Calculated properties

Task: estimate the DFT-PBEsol result for a selenium substitutional on phosphorus in Ga<sub>3</sub>PAs<sub>2</sub> [Imm2] (1 in every 5 substituted).
Answer: lattice constant a 3.995 Å, unit cell dimension b 11.90 Å, lattice parameter c 5.614 Å, average distance from the impurity site to the 4 nearest atoms 2.546 Å and change in cell volume per atom 2.212 %

Task: estimate the DFT-PBEsol result for V substituting for Ti in ZrTiNbN3 [I4mm] (1 in 5).
Answer: lattice constant a 3.105 Å, lattice parameter c 13.15 Å, average distance from the impurity site to the 6 nearest atoms 2.184 Å and change in cell volume per atom -0.311 %

Task: estimate the DFT (r2SCAN) result for a bromine substitutional on sulfur in rock-salt scandium monosulfide [Fm-3m] (1 in every 16 substituted).
Answer: lattice constant a 5.245 Å, average distance from the impurity site to the 6 nearest atoms 2.835 Å and change in cell volume per atom 1.546 %

Q: What does DFT (r2SCAN) give for a lanthanum substitutional on barium in cotunnite-type barium hydride (1 in every 8 substituted)?
A: The lattice constant a is 6.673 Å, the unit cell dimension b is 4.093 Å, the lattice parameter c is 7.771 Å, the average distance from the impurity site to the 9 nearest atoms is 2.520 Å and the change in cell volume per atom is -4.024 %.

Task: estimate the DFT-PBEsol result for a manganese substitutional on iron in FeNi<sub>2</sub> [I4/mmm] (1 in every 9 substituted).
Answer: lattice constant a 2.477 Å, lattice parameter c 10.44 Å, average distance from the impurity site to the 12 nearest atoms 2.482 Å and change in cell volume per atom 0.318 %

Q: What does DFT-PBEsol give for L12 MnPt<sub>3</sub>?
A: The lattice constant a is 3.869 Å, the density ρ is 18.36 g/cm^3, the mean nearest-neighbor separation is 2.736 Å and the minimum interatomic distance is 2.736 Å.
In experiments on it, a = 3.9 Å (cP4).

Q: What does DFT-PBE give for a tantalum substitutional on niobium in ordered Nb<sub>3</sub>Al<sub>0.5</sub>In<sub>0.5</sub> [Pm-3] (with 8.33% tantalum)?
A: The lattice constant a is 5.258 Å, the average distance from the impurity site to the 14 nearest atoms is 3.050 Å and the change in cell volume per atom is 0.031 %.

Task: estimate the PBE+D3(BJ) result for a bromine substitutional on tellurium (site 3 of 3) in ordered TiS<sub>0.5</sub>Se<sub>0.75</sub>Te<sub>0.75</sub> [P3m1] (1 in every 9 substituted).
Answer: lattice constant a 3.479 Å, lattice parameter c 25.40 Å, average distance from the impurity site to the 3 nearest atoms 2.641 Å and change in cell volume per atom -0.545 %

Q: What does DFT (r2SCAN) give for a gallium substitutional on aluminum (site 2 of 3) in D023 zirconium trialuminide (with 8.33% gallium)?
A: The lattice constant a is 3.995 Å, the lattice parameter c is 17.21 Å, the average distance from the impurity site to the 12 nearest atoms is 2.927 Å and the change in cell volume per atom is -0.186 %.

Task: estimate the DFT-PBEsol result for an aluminum substitutional on tin (site 6 of 7) in Sn<sub>7</sub>Si<sub>5</sub> [P3m1] (with 14.3% aluminum).
Answer: lattice constant a 4.165 Å, lattice parameter c 21.57 Å, average distance from the impurity site to the 4 nearest atoms 2.648 Å and change in cell volume per atom -3.374 %

Q: What does DFT-PBE give for NiPt [C2/m]?
A: The lattice constant a is 3.843 Å, the unit cell dimension b is 3.845 Å, the lattice parameter c is 3.626 Å, the density ρ is 15.73 g/cm^3, the mean nearest-neighbor separation is 2.641 Å and the mean bond length at the Pt site for 12-fold coordination is 2.667 Å.

Q: What does PBE+D3(BJ) give for a phosphorus substitutional on selenium in ordered WS<sub>1.5</sub>Se<sub>0.5</sub> [Pmm2] (1 in every 4 substituted)?
A: The lattice constant a is 3.188 Å, the unit cell dimension b is 12.12 Å, the lattice parameter c is 5.519 Å, the average distance from the impurity site to the 3 nearest atoms is 2.407 Å and the change in cell volume per atom is -1.500 %.

Task: estimate the DFT-PBE result for HfNb<sub>2</sub>VC<sub>4</sub> [R3m].
Answer: lattice constant a 3.152 Å and lattice parameter c 30.71 Å

Q: What does DFT-PBE give for ordered In<sub>0.5</sub>Al<sub>0.5</sub>N [P3m1]?
A: The lattice constant a is 3.336 Å, the lattice parameter c is 5.494 Å, the density ρ is 5.324 g/cm^3, the mean nearest-neighbor separation is 1.969 Å and the minimum interatomic distance is 1.881 Å.

Task: estimate the DFT-PBEsol result for germanium antimonide [Fm-3m].
Answer: lattice constant a 5.721 Å, density ρ 6.895 g/cm^3, mean nearest-neighbor separation 2.861 Å and minimum interatomic distance 2.861 Å

Task: estimate the DFT-PBEsol result for a gallium substitutional on zinc in PdZnAl<sub>4</sub> [R-3m] (1 in every 4 substituted).
Answer: lattice constant a 4.169 Å, lattice parameter c 20.63 Å, average distance from the impurity site to the 8 nearest atoms 2.635 Å and change in cell volume per atom 0.795 %

Task: estimate the DFT-PBE result for Hf<sub>3</sub>Zr<sub>4</sub>Sn [Pmm2].
Answer: lattice constant a 3.232 Å, unit cell dimension b 10.21 Å and lattice parameter c 5.542 Å

Q: What does DFT-PBE give for a silicon substitutional on gallium in GaAlO<sub>3</sub> [R-3] (1 in every 8 substituted)?
A: The lattice constant a is 4.940 Å, the lattice parameter c is 13.41 Å, the average distance from the impurity site to the 6 nearest atoms is 1.868 Å and the change in cell volume per atom is 0.319 %.

Q: What does DFT-PBEsol give for FeCoPdNi [Pmmm]?
A: The lattice constant a is 3.561 Å, the unit cell dimension b is 3.582 Å and the lattice parameter c is 3.693 Å.

Task: estimate the PBE+D3(BJ) result for nickel dibromide [R-3m].
Answer: lattice constant a 3.639 Å, lattice parameter c 18.14 Å, density ρ 5.232 g/cm^3, mean nearest-neighbor separation 2.528 Å and average interlayer spacing 6.048 Å
In the lab, NiBr2 (R-3m) shows a = 3.71, c = 18.3 Å (CdCl2 type, 298 K) and a density of 5.098 g/cm³ (trigonal).

Q: What does DFT-PBEsol give for a mercury substitutional on silicon in L21 Co<sub>2</sub>MnSi (1 in every 8 substituted)?
A: The lattice constant a is 5.599 Å, the average distance from the impurity site to the 8 nearest atoms is 2.554 Å and the change in cell volume per atom is 2.113 %.

Task: estimate the DFT (r2SCAN) result for a hafnium substitutional on niobium (site 2 of 2) in ordered NbAs<sub>0.5</sub>P<sub>0.5</sub> [Pc] (1 in every 16 substituted).
Answer: lattice constant a 4.814 Å, unit cell dimension b 4.817 Å, lattice parameter c 6.295 Å, average distance from the impurity site to the 6 nearest atoms 2.627 Å and change in cell volume per atom 0.729 %

Q: What does DFT (r2SCAN) give for ordered In<sub>0.5</sub>Ga<sub>0.5</sub>N [R-3m]?
A: The lattice constant a is 3.143 Å, the lattice parameter c is 15.48 Å, the density ρ is 7.997 g/cm^3, the mean nearest-neighbor separation is 2.194 Å and the minimum interatomic distance is 2.159 Å.

Q: What does DFT-PBEsol give for HgIn [R-3m] (ε<sub>biaxial</sub> = +2.4%, strain plane (0001))?
A: The lattice constant a is 3.683 Å and the lattice parameter c is 12.82 Å.
When unstrained HgIn (R-3m) is measured, a = 3.592, c = 13.072 Å (diffraction).